DFT results

NdP3O9·3H2O (P-6) by hybrid DFT (HSE06) (remark: 4f levels left out) => theoretical smallest valence-to-conduction band separation at the same k-point 7.67 eV, theoretical band gap with SOC 7.37 eV
tetragonal Hg4MnAl2Te8 (#119) by hybrid DFT (HSE06) => theoretical smallest valence-to-conduction band separation at the same k-point 1.43 eV
monoclinic Bi3SbSe6 (#8) by hybrid DFT (HSE06) => theoretical smallest valence-to-conduction band separation at the same k-point 0.67 eV
rhombohedral NaLuTe2 (#166) by hybrid DFT (HSE06) => theoretical smallest valence-to-conduction band separation at the same k-point 3.22 eV
monoclinic ordered KTe0.5Se1.5 (#14) by r2SCAN+rVV10 => theoretical smallest valence-to-conduction band separation at the same k-point 2.05 eV
monoclinic Ag2In2TeS3 (#5) by hybrid DFT (HSE06) => theoretical smallest valence-to-conduction band separation at the same k-point 1.30 eV, theoretical band gap with SOC 1.25 eV
rhombohedral ZrSnNb2(PO4)6 (#146) by r2SCANh => theoretical smallest valence-to-conduction band separation at the same k-point 4.55 eV, theoretical band gap with SOC 4.51 eV, calculated density 3.25 g cm⁻³, E_hull (compound itself excluded from the hull) 1 meV atom⁻¹
hexagonal K6CdO4 (#186) by hybrid DFT (HSE06) => theoretical smallest valence-to-conduction band separation at the same k-point 3.12 eV
tetragonal ordered Cd0.5Zn0.5Se (#115) by hybrid DFT (HSE06) => theoretical smallest valence-to-conduction band separation at the same k-point 1.77 eV, calculated density 5.37 g cm⁻³, E_hull (compound itself excluded from the hull) 14 meV atom⁻¹; vs experiment: Cd0.5Zn0.5Se (alloy, F-43m): band gap 2.1 eV (experimental value quoted from Adachi's 2009 compilation)
monoclinic LaCuTeSe (#14) by hybrid DFT (HSE06) => theoretical smallest valence-to-conduction band separation at the same k-point 1.02 eV, theoretical band gap with SOC 0.80 eV
tetragonal K4U3O10 (#139) by hybrid DFT (HSE06) => theoretical smallest valence-to-conduction band separation at the same k-point 1.94 eV
triclinic ordered Hf0.5Ti0.5O2 (#2) by hybrid DFT (HSE06) => theoretical smallest valence-to-conduction band separation at the same k-point 5.05 eV, theoretical band gap with SOC 4.91 eV; vs experiment: Hf0.5Ti0.5O2 (orthorhombic, Pbcn): optical gap 3.42 eV (film, as deposited, indirect allowed transition, XPS Hf:Ti 0.48:0.52, optical absorption)
monoclinic zirconium(IV) molybdate (#15) by hybrid DFT (HSE06) => theoretical smallest valence-to-conduction band separation at the same k-point 4.45 eV
monoclinic Sr4MnSn5O16 (#12) by r2SCANh => theoretical smallest valence-to-conduction band separation at the same k-point 3.39 eV, theoretical band gap with SOC 3.19 eV, calculated density 5.53 g cm⁻³, E_hull (compound itself excluded from the hull) 144 meV atom⁻¹
alpha-ZnP2O6 (C2/c) by hybrid DFT (HSE06) => theoretical smallest valence-to-conduction band separation at the same k-point 7.13 eV
triclinic barium divanadate (#2) by hybrid DFT (HSE06) => theoretical smallest valence-to-conduction band separation at the same k-point 5.17 eV; vs experiment: band gap 3.09 eV (powder, UV-visible absorption edge)